Simulation summary

- trigonal SnSi7C8 (P3m1, #156): PET-OMat-S+D3(BJ) (machine-learned potential) lowest Γ-point phonon frequency excluding acoustic modes (imaginary reported as negative) 72.83 cm-1
- corundum-type indium sesquioxide (R-3c, #167), -1% equibiaxial strain in (0001): PBE lowest Γ-point phonon frequency excluding acoustic modes (imaginary reported as negative) 118.2 cm-1
- tetragonal Ba2ZrTiO6 (I4mm, #107), with the lattice vectors of Pb2ZrTiO6: mBJ computed minimum direct energy gap 3.328 eV
- trigonal Mn2Sb2Te5 (P-3m1, #164), sheared by +4.5% between the [1-100] and [0001] axes: r²SCAN density of states within about 0.2 eV of the Fermi energy 0.022 states/eV per atom, near-E_F spin polarization 16.87 %, maximum local spin moment 4.383 Bohr magnetons
- Li2VSe2 (P-4m2), +6.75% shear strain between [001] and [100]: r²SCAN total magnetic moment per atom 0.60 μB per atom
- pyrochlore bismuth tin oxide (Fd-3m, #227): PBEsol cell parameter a 10.63 angstrom, crystallographic density D_x 8.490 g cm⁻³, ⟨d_NN⟩ 2.135 angstrom, minimum first-shell distance around O 2.073 angstrom, maximum first-shell bond length around oxygen 2.301 angstrom
- millerite (nickel sulphide) (R3m, #160), +1% equibiaxial strain in (0001): PBEsol cell parameter a 9.508 angstrom, length of lattice vector c 3.070 angstrom, crystallographic density D_x 5.644 g cm⁻³, ⟨d_NN⟩ 2.234 angstrom, minimum first-shell distance around Ni 2.234 angstrom, maximum first-shell bond length around nickel 2.509 angstrom; vs observed: unstrained NiS (millerite, R3m): a = 9.62, c = 3.16 Å, density 5.5 g/cm³ (specific gravity)
- orthorhombic TaW2 (Fmmm, #69), uniaxial strain ∥ [001]: +2.4%, transverse dimensions constant: EAM (force field) strain energy 12.22 meV per atom, longitudinal stress in uniaxial tension (+) or compression (−) 9.699 GPa
- trigonal CsRbBr2 (P-3m1, #164): r²SCAN enthalpy of formation -2.07 eV/atom
- FeB-type lanthanum monosilicide: r²SCAN volume per atom 25.8 A^3/atom; vs observed: volume 25.16 Å³/atom (diffraction)
- Hg2SSe (P3m1), +3% biaxial strain in the (0001) plane, other dimensions held: Stillinger-Weber (force field) strain energy 19.46 meV per atom, avg. in-plane stress (+ = tension) 3.710 GPa
- monoclinic Si2GeC (Cm, #8), uniaxial strain ∥ [010]: +2%, transverse dimensions constant: MACE-MPA-0 (machine-learned potential) (remark: doubtful: it relaxed to a cell whose proportions differ from the given one's by over 8%) strain energy 2.460 meV per atom, longitudinal stress in uniaxial tension (+) or compression (−) 2.523 GPa
- cubic Cs2AgBiF6 (Fm-3m, #225): PBE0 computed minimum direct energy gap 5.786 eV
- monoclinic tricadmium tellurate, (010) plane strained biaxially by +3%, remaining dimensions unchanged: PBEsol electron band mass 0.15 m₀
- monoclinic H4FeMnO4 (P2/m, #10): r²SCAN+rVV10 (remark: not the ground state) total magnetic moment per atom 0.90 μB per atom
- orthorhombic Ba3ZrTi2O9 (Pmm2, #25), -1% [001] uniaxial strain: PBEsol strain energy 0.805 meV per atom, longitudinal stress in uniaxial tension (+) or compression (−) -1.699 GPa